formula  space group  case  experimental value  theory  volume per atom [Å³ per atom]
1T-RhTe2  -  +1.2% biaxial strain in the (0001) plane  unstrained RhTe2 (Pa-3): volume = 22.27 Å³/atom (diffraction)  PBE  26
W2CoNi  #47  -  -  PET-OMat-S (machine-learned potential)  13
GeBiSbTe4  #119  -  -  MACE-MPA-0 (machine-learned potential)  33
MgMnBi  #216  -  -  r²SCAN  25
TiZrN2  #187  -  -  PW91  11
HfTa3O8  #71  -  -  SevenNet-l3i5 (machine-learned potential)  12
MnCoP  #62  -1.5% biaxial strain in the (100) plane  unstrained MnCoP (Pnma): volume = 11.64 Å³/atom (diffraction)  PET-OMat-S (machine-learned potential)  11
CSiO4  #166  at 8 GPa  -  PBE  13